Computed values

Cu2InBS4 (I-4); r2SCAN; dν/dP of the highest-wavenumber mode: 8.4 cm-1/GPa; mode Grüneisen parameter of the highest-frequency phonon: 1.33; min. Grüneisen γ (modes ≥ 50 cm-1): 0.4; bulk modulus: 92 GPa
As2Se3 (C2/m); r2SCAN+rVV10; dν/dP of the highest-wavenumber mode: 0.2 cm-1/GPa; mode Grüneisen parameter of the highest-frequency phonon: 0.02; min. Grüneisen γ (modes ≥ 50 cm-1): -0.4; bulk modulus: 24 GPa [expt.: As2Se3 (amorphous): bulk modulus 14 GPa]
Sr2N (R-3m); r2SCAN+rVV10; dν/dP of the highest-wavenumber mode: 11.3 cm-1/GPa; mode Grüneisen parameter of the highest-frequency phonon: 0.80; min. Grüneisen γ (modes ≥ 50 cm-1): 0.62; bulk modulus: 27 GPa [expt.: bulk modulus 33 GPa (synchrotron powder XRD in a diamond-anvil cell at room temperature)]
Sr3MnTi2O9 (P-3m1); r2SCAN+U; dν/dP of the highest-wavenumber mode: 6.7 cm-1/GPa; mode Grüneisen parameter of the highest-frequency phonon: 1.51; min. Grüneisen γ (modes ≥ 50 cm-1): 0.2; bulk modulus: 188 GPa
NiPS3 (C2/m); r2SCAN+rVV10; dν/dP of the highest-wavenumber mode: 1.1 cm-1/GPa; mode Grüneisen parameter of the highest-frequency phonon: 0.06; min. Grüneisen γ (modes ≥ 50 cm-1): 0.02; bulk modulus: 30 GPa
Ba2CrNbO6 (P63/mmc); r2SCAN+U; dν/dP of the highest-wavenumber mode: 6.8 cm-1/GPa; mode Grüneisen parameter of the highest-frequency phonon: 1.27; min. Grüneisen γ (modes ≥ 50 cm-1): 0.42; bulk modulus: 149 GPa
Ba3GaN3 (P63/m); r2SCAN; dν/dP of the highest-wavenumber mode: 6.2 cm-1/GPa; mode Grüneisen parameter of the highest-frequency phonon: 0.47; min. Grüneisen γ (modes ≥ 50 cm-1): -0.7; bulk modulus: 43 GPa
Hf6CoBi2 (P-62m); r2SCAN; dν/dP of the highest-wavenumber mode: 2.5 cm-1/GPa; mode Grüneisen parameter of the highest-frequency phonon: 1.51; min. Grüneisen γ (modes ≥ 50 cm-1): 1.1; bulk modulus: 120 GPa
Cu4TiS4 (I-42m); r2SCAN; dν/dP of the highest-wavenumber mode: 6.8 cm-1/GPa; mode Grüneisen parameter of the highest-frequency phonon: 1.28; min. Grüneisen γ (modes ≥ 50 cm-1): -0.8; bulk modulus: 84 GPa
telluronevskite (Bi3TeSe2); r2SCAN+rVV10; dν/dP of the highest-wavenumber mode: 2.9 cm-1/GPa; mode Grüneisen parameter of the highest-frequency phonon: 0.50; min. Grüneisen γ (modes ≥ 50 cm-1): 0.0; bulk modulus: 30 GPa
Ti2PbC (P63/mmc); r2SCAN; dν/dP of the highest-wavenumber mode: 4.9 cm-1/GPa; mode Grüneisen parameter of the highest-frequency phonon: 1.05; min. Grüneisen γ (modes ≥ 50 cm-1): 1.0; bulk modulus: 129 GPa
CoPd2 (I4/mmm); r2SCAN; dν/dP of the highest-wavenumber mode: 2.9 cm-1/GPa; mode Grüneisen parameter of the highest-frequency phonon: 2.06; min. Grüneisen γ (modes ≥ 50 cm-1): 2.06; bulk modulus: 174 GPa